First-principles data

Formula, Symmetry, System, Method, Volume [A^3/atom], experiment
VPt, Pm-3m, -, DFT (PBEsol), 14.6, VPt (P4/mmm): volume 14.08 Å³/atom (diffraction)
PdTi, Pm-3m, at 16 GPa, SevenNet-l3i5 (machine-learned potential), 14.7, PdTi (Pm-3m) at ambient pressure: volume 16.08 Å³/atom (diffraction)
Ag15P4S16Cl3, I-43d, -1.5% biaxial strain in the (110) plane, HSE06 hybrid DFT, 22.0, unstrained Ag15P4S16Cl3 (I-43d): volume 21.49 Å³/atom (diffraction)
AlV₂, Cmcm, -, HSEsol, 13.4, -
Co₂CuHf₄, R3̄m, -1.2% strain applied along the [0001] axis, r2SCAN meta-GGA, 17.2, -
CuF₆Rb₂Rh, Fm3̄m, -, r2SCAN meta-GGA, 14.4, -
Y4SeO2, R-3m, -, r2SCAN meta-GGA, 19.6, -
Cd2HfTiO6, R3, -, DFT (PBEsol), 12.4, -
Ag₃Ta, P6̄m2, -, HSE06 hybrid DFT, 17.7, -
PbZn2STe2, Imm2, -, r2SCAN meta-GGA, 30.5, -
RuCo3Si8, Cmmm, -, DFT (PBEsol), 13.1, -
barium selenide, Pm3̄m, -, WC, 30.4, BaSe (Fm-3m): volume 35.94 Å³/atom (diffraction)